Computed values

| Formula | Space group | Case | Functional | ΘD (elastic) [K] | lab value |
|---|---|---|---|---|---|
| baddeleyite-type TiO2 | No. 14 | - | GGA-PBEsol | 734.5 | TiO2 (P42/mnm): Debye temperature 781 K (from elastic constants, from Voigt-Reuss-Hill speeds of measured elastic constants) |
| ordered Sn0.25Ge0.125Si0.625 | No. 35 | - | SevenNet-0 (machine-learned potential) | 301.6 | - |
| zirconium cadmium nitride (Zr2CdN) | No. 63 | on the lattice of Zr2ZnN | r²SCAN | 474.1 | - |
| iridium germanide (IrGe) | No. 194 | - | MACE-MPA-0 (machine-learned potential) | 259.8 | IrGe (orthorhombic MnP-type, Pnma): Debye temperature 158 K (ceramic, calorimetric, low-temperature specific heat fit below 6 K) |
| BaCaPH | No. 186 | - | GGA-PBEsol | 257.4 | - |
| ordered YTe0.5S0.5 | No. 166 | - | PET-MAD-S 1.6 (machine-learned potential) | 299.3 | - |
| Ti-Re-Co compound Ti4ReCo | No. 65 | - | r²SCAN | 414.9 | - |
| ordered Zr0.5Ti0.5PtSi | No. 115 | - | GGA-PBEsol | 354.9 | - |